YZr2Ni3Al3 intermetallic (space group Cm, no. 8) by LDA (remark: doubtful: it includes the strain energy of another functional's geometry) => heat of formation -0.64 eV per atom
EuNi4B (europium nickel boride) (space group P6/mmm, no. 191) by PBE+U => volume 12.9 Å3/atom
MgAl intermetallic (space group R-3m, no. 166) by PBE => density of states within about 0.2 eV of the Fermi energy 0.415 states/eV per atom, average Fermi velocity 11.81 10⁵ m/s, Hill-averaged shear modulus G_H 27.60 GPa, VRH Young's modulus 70.53 GPa, C11 81.57 GPa, C12 32.31 GPa
PdCu5Sn2 intermetallic (space group Pm, no. 6) by SevenNet-0 (machine-learned potential) => bulk elastic modulus 119 GPa
Cl2F6VW (space group Fm-3m, no. 225) by PBE => largest local magnetic moment (spin contribution) 2.498 μ_B
L12 MnPt3, ISPIN = 1 by r2SCAN+rVV10 => volume 14.1 Å3/atom [measured: MnPt3 (Pm-3m): volume = 14.80 Å³/atom (diffraction)]
MnFeB2 (manganese iron boride) (space group P21/m, no. 11), (001) in-plane biaxial strain of +1%, no out-of-plane cell relaxation by PBEsol => calculated band-gap energy 0.00 eV
Nb2WCN2 (space group P3m1), +0.8% uniaxial strain along [0001] by PBE => average lateral strain -0.142 %
AsBInN (space group P-6m2, no. 187), at 0.5 GPa by PBE+D3(BJ) => calculated band-gap energy 0.00 eV
FeCoPtNi intermetallic (space group Pmmm, no. 47), biaxial ε_∥ = -1.6%, (001) plane by PBE => density of states within about 0.2 eV of the Fermi energy 0.669 states/eV per atom, average Fermi velocity 3.536 10⁵ m/s, spin polarization near E_F -42.93 %, largest local magnetic moment (spin contribution) 2.884 μ_B, strain energy per atom 6.643 meV/atom, average of the two in-plane principal stresses (tension taken as positive) -5.324 GPa
BrGe2P, nanosheet, under an in-plane biaxial strain of -1% by LDA => E_vac − E_CBM 4.56 eV
TaNb6N7 (tantalum niobium nitride) (space group R-3, no. 148) by vdW-DF-cx => calculated band-gap energy 0.00 eV
ordered Zr0.5Ti0.5Si (space group Cmmm, no. 65) by PET-OMAD-S (machine-learned potential) => heat of formation -0.59 eV per atom
NaAlMo2O8 (sodium aluminum molybdenum oxide) (space group P2, no. 3) by PBE (remark: doubtful) => directionally averaged hole effective mass (harmonic mean) 2.765 m_e
La3YO6 (space group Pm), -0.5% biaxial strain in the (001) plane by r2SCAN (remark: doubtful) => directionally averaged hole effective mass (harmonic mean) 1.745 m_e
MgCdZn2Si2O8 (space group C2), -0.5% biaxial strain in the (010) plane by PBEsol => volume 12.0 Å3/atom
GeO8TiZr2 (space group Cm, no. 8), biaxial ε_∥ = -1.2%, (010) plane by SevenNet-0 (machine-learned potential) => volume 13.5 Å3/atom
FeCoGa2 intermetallic (space group P4/mmm, no. 123), under uniaxial strain of -3.6% in the [110] direction by PBEsol => unit cell dimension a 2.795 angstrom, lattice parameter c 5.819 angstrom, calculated density 9.294 g/cm^3, ⟨d_NN⟩ 2.424 angstrom, shortest Fe–neighbor distance in the first coordination shell 2.423 angstrom, maximum first-shell Fe–neighbour separation r_max 2.482 angstrom
Mg2PdAl intermetallic (space group F-43m, no. 216) by vdW-DF => heat of formation -0.41 eV per atom
Sc2O3 (space group P-3m1), +2.4% uniaxial strain along [11-20] by PBEsol => average lateral strain -0.993 %
ordered LaAl0.5Ga0.5O3 (space group R-3, no. 148), at 15 GPa by PBEsol (remark: doubtful) => directionally averaged hole effective mass (harmonic mean) 1.191 m_e
CuSn2ZnO4 (space group P4mm), at 2 GPa by r2SCAN+D3(BJ) => density of states within about 0.2 eV of the Fermi energy 0.201 states/eV per atom
Cl3NNi3 (space group Pm-3m, no. 221) by PET-OMat-S (machine-learned potential) => bulk elastic modulus 98 GPa
Pt5Al3 intermetallic (space group Pbam, no. 55), biaxial ε_∥ = +2.4%, (001) plane by PBEsol => density of states within about 0.4 eV of the Fermi energy 0.268 states/eV per atom, strain energy per atom 12.25 meV/atom, average of the two in-plane principal stresses (tension taken as positive) 5.467 GPa
SnSi3 (space group Pm) by SevenNet-l3i5 (machine-learned potential) => volume 23.9 Å3/atom
In4AlGa3P6As2 (space group Pm) by PBE => shortest Ga–neighbor distance in the first coordination shell 2.381 angstrom, maximum first-shell Ga–neighbour separation r_max 2.474 angstrom
KAuS5 (potassium gold sulfide) (space group Ibam, no. 72) by PBE => unit cell dimension a 8.974 angstrom, unit-cell parameter b 11.03 angstrom, lattice parameter c 15.72 angstrom, calculated density 3.384 g/cm^3, ⟨d_NN⟩ 2.304 angstrom [measured: a = 8.293, b = 10.746, c = 15.449 Å (diffraction, on the paper's own axes)]
YBiMn2O7 (yttrium bismuth manganese oxide) (space group Imma, no. 74) by PBE+U => heat of formation -2.32 eV per atom
ordered YSc0.5Ga0.5N2 (space group R-3m, no. 166), under uniaxial strain of -4.5% in the [1-100] direction by r2SCAN => unit cell dimension a 3.222 angstrom, lattice parameter c 31.99 angstrom, calculated density 5.840 g/cm^3, ⟨d_NN⟩ 2.162 angstrom, shortest Y–neighbor distance in the first coordination shell 2.299 angstrom, maximum first-shell Y–neighbour separation r_max 2.406 angstrom
ordered Hf0.5Zr0.5O2 (space group P-4m2, no. 115) by PET-MAD-S 1.6 (machine-learned potential) => volume 11.2 Å3/atom
TiRuNi2Si8 (space group P2/m), at 4 GPa by PBEsol => volume 13.8 Å3/atom
rutile TaO2 (space group P42/mnm) by LDA => density of states within about 0.2 eV of the Fermi energy 0.391 states/eV per atom